[PBE] Sc₂GaAlN₄ [C2/m, monoclinic]: volume = 10.3 Å³ per atom
[RPBE] FeCo₂PdNi₄ [P4̄m2, tetragonal]: volume = 11.9 Å³ per atom
[AM05] rock-salt ZrN [Fm-3m]: volume = 11.8 Å³ per atom [experimental value: volume 11.99 Å³/atom (diffraction)]
[EAM (force field)] W₆PtCu [Pm3̄, cubic]: volume = 16.2 Å³ per atom